Compound	Space group	System	Functional	Remark	Result	experiment
U2Ru3Al	P63/mmc	-	SevenNet-0 (machine-learned potential)	doubtful: it relaxed to a cell whose proportions differ from the given one's by over 8%	volume 17.7 Å³/atom	-
CuCr5Se8	F-43m	+2.4% biaxial strain in the (001) plane, other dimensions held	DFT-PBEsol	-	density of states within about 0.4 eV of the Fermi level 0.312 states/eV per atom; spin polarisation near the Fermi level 94.20 %; largest spin moment on one atom 3.354 μB; energy relative to the unstrained cell 11.80 meV/atom; mean in-plane stress, positive in tension 3.885 GPa	-
Sn2HfGe3Se12	P1	-	DFT-r2SCAN	-	density 4.889 g/cm³; mean distance to the nearest neighbour 2.412 Å; lattice constant a 6.405 Å; lattice constant b 9.600 Å; lattice constant c 9.652 Å; mean distance from the Hf site to its 4 nearest neighbours 2.558 Å	-
NS2	P42nm	at 4 GPa	r2SCAN+D3(BJ)	-	change in volume -14.95 %	-
AgCu2Al	Pm	uniaxially strained by -1.2% along [010]	DFT-r2SCAN	-	volume 13.8 Å³/atom	-
MoS3	Pnma	+2.4% biaxial strain in the (001) plane	r2SCAN+rVV10	-	lattice constant a 15.28 Å; lattice constant b 4.525 Å; lattice constant c 5.833 Å; density 3.164 g/cm³; mean distance to the nearest neighbour 2.189 Å; shortest distance from S to its first shell of neighbours 2.100 Å	-
SrO2 (strontium dioxide)	Pnma	+0.5% (010) biaxial strain	DFT-HSE06	-	theoretical smallest direct gap 4.825 eV	-
Cr2PdB2	Immm	-	r2SCAN-L	not the ground state; doubtful	density of states within about 0.2 eV of the Fermi level 0.673 states/eV per atom	-
AgInS2 (silver indium disulfide)	R-3m	under 8 GPa	DFT-PBEsol	-	volume 17.7 Å³/atom	AgInS2 (R-3m) at ambient pressure: volume 19.76 Å³/atom (diffraction)
MnFe3B4	C2/m	-	DFT-r2SCAN	-	volume 8.2 Å³/atom	-
Li2Pb2Se3	C2/m	in the unit cell of Li2Sn2Se3	DFT-PBEsol	-	shear modulus (Hill average) 16.09 GPa; Young's modulus (Hill average) 41.22 GPa; Poisson's ratio (Hill average) 0.281; longitudinal speed of sound in a polycrystal 2.799 km/s; transverse speed of sound in a polycrystal 1.545 km/s; elastic Debye temperature 179.2 K	-
Ca2SiTe4	Imma	Imma configuration, 46% heteroatomic pairs	r2SCAN-L	doubtful: it includes the strain energy of another functional's geometry	energy relative to the Cmmm order 164.0 meV/atom	-
YZnPb	P63/mmc	-0.75% (11-20) biaxial strain	r2SCAN+rVV10+SOC	-	density of states within about 0.4 eV of the Fermi level 0.169 states/eV per atom; energy relative to the unstrained cell 1.074 meV/atom; mean in-plane stress, positive in tension -0.982 GPa	-
Fe2PdCo6	C2/m	-	DFT-r2SCAN	-	volume 11.6 Å³/atom	-
TaC (tantalum(IV) carbide)	F-43m	-	LAK	-	volume 14.3 Å³/atom	TaC (Fm-3m): volume 11.04 Å³/atom (diffraction)
BeMg3S2Se2	R3m	-	PET-OMAD-S (machine-learned potential)	without LO-TO splitting	highest zone-center phonon 535 cm-1	-